Q: What does PBE+D3(BJ) give for Sb2 Te3 in R3̄m, #166?
A: The volume is 31.4 Å³ per atom.
In the lab, it shows a volume of 31.97 Å³/atom (302 K, diffraction).

Task: estimate the PBEsol result for ordered Sc₀.₅Ga₀.₅N in P3m1, #156.
Answer: volume 12.8 Å³ per atom

Task: estimate the PBEsol result for Ni1 Si4 Ti1 in R3̄m, #166.
Answer: volume 14.4 Å³ per atom

Task: estimate the optB88-vdW result for ordered Sn₀.₅Ge₀.₅Se₂ in P2/m, #10.
Answer: volume 25.0 Å³ per atom

Task: estimate the PET-OMat-S (machine-learned potential) result for ordered CdS₀.₅Te₀.₅ in P3m1, #156.
Answer: volume 31.0 Å³ per atom

Q: What does MACE-MPA-0 (machine-learned potential) give for NbNiSi in P42/mmc?
A: The volume is 15.3 Å³ per atom.

Q: What does PBE give for Si4 Ta1 Ti1 in Amm2, #38?
A: The volume is 14.7 Å³ per atom.

Q: What does MACE-MPA-0 (machine-learned potential) give for Co1 Cr1 in P4/mmm, #123?
A: The volume is 10.9 Å³ per atom.

Task: estimate the PET-OMAD-S (machine-learned potential) result for Ge2 Si1 Sn3 in Imm2, #44.
Answer: volume 27.8 Å³ per atom

Q: What does r2SCAN give for Ga2Al2AsSb3 in Pm?
A: The volume is 27.4 Å³ per atom.

Q: What does LDA give for In2Ga2MgCdO8 in Cm?
A: The volume is 12.1 Å³ per atom.

Task: estimate the PBE result for C in Fd-3m.
Answer: volume 5.7 Å³ per atom
When C (Fd-3m) is measured, the volume is 5.67 Å³/atom (323 K, diffraction).

Q: What does PBEsol give for Ga2 S1 Se2 Te1 Tl2 in Fmm2, #42?
A: The volume is 25.9 Å³ per atom.

Q: What does PET-OMat-S (machine-learned potential) give for GeSiO4 in P21212?
A: The volume is 8.7 Å³ per atom.

Task: estimate the PBEsol result for Ge1 Pt6 Si2 in P6̄, #174.
Answer: volume 14.6 Å³ per atom

Task: estimate the PET-OMat-S (machine-learned potential) result for Cs2 Ni1 O2 in I4/mmm, #139.
Answer: volume 27.2 Å³ per atom

Task: estimate the PBEsol result for ordered Sn₀.₅Ge₀.₅ in R3̄m, #166.
Answer: volume 28.5 Å³ per atom

Q: What does PBEsol give for galena (PbS)?
A: The volume is 26.9 Å³ per atom.
When PbS (Fm-3m) is measured, the volume is 25.98 Å³/atom (200 K, diffraction).

Task: estimate the rigid-ion Morse (force field) result for Ge1 O6 Ti2 in C222, #21.
Answer: volume 18.5 Å³ per atom

Task: estimate the PET-OMAD-S (machine-learned potential) result for Al2 In1 Sb3 in Imm2, #44.
Answer: volume 30.8 Å³ per atom

Task: estimate the SevenNet-l3i5 (machine-learned potential) result for ordered ZnSe₀.₅Te₀.₅ in R3m, #160.
Answer: volume 26.6 Å³ per atom

Task: estimate the rigid-ion Morse (force field) result for ordered Ge₀.₂₅Si₀.₇₅O₂ in P2/m, #10.
Answer: volume 8.6 Å³ per atom

Task: estimate the PBEsol result for AgInSTe in R3m.
Answer: volume 22.6 Å³ per atom

Task: estimate the rVV10 result for As1 Cd1 Se3 in R3̄, #148.
Answer: volume 26.6 Å³ per atom

Task: estimate the PET-OMat-S+D3(BJ) (machine-learned potential) result for GaAl2AsSb2 in P3m1.
Answer: volume 26.8 Å³ per atom

Q: What does SevenNet-0 (machine-learned potential) give for La2B3C in Amm2?
A: The volume is 18.0 Å³ per atom.

Q: What does SevenNet-l3i5 (machine-learned potential) give for AgCrS2 in R3m?
A: The volume is 18.5 Å³ per atom.
Experimentally, AgCrS2 (R3m) has a volume of 17.93 Å³/atom (4 K, diffraction).

Task: estimate the SevenNet-l3i5+D3(BJ) (machine-learned potential) result for Ge1 Mg1 O3 in C2/m, #12.
Answer: volume 10.3 Å³ per atom
When Ge1 Mg1 O3 (C2/c) is measured, the volume is 10.88 Å³/atom (293 K, diffraction).

Task: estimate the PBEsol result for ordered Ge₀.₅Si₂.₅C in Amm2, #38.
Answer: volume 14.8 Å³ per atom

Q: What does PET-MAD-S 1.6 (machine-learned potential) give for N2 Sc1 Y1 in P4/mmm, #123?
A: The volume is 13.1 Å³ per atom.

Task: estimate the PET-OMat-S (machine-learned potential) result for Pd1 Pt3 Si4 in Pm, #6.
Answer: volume 15.3 Å³ per atom

Q: What does PBEsol give for C1 Ge3 Si4 in P4̄3m, #215?
A: The volume is 18.1 Å³ per atom.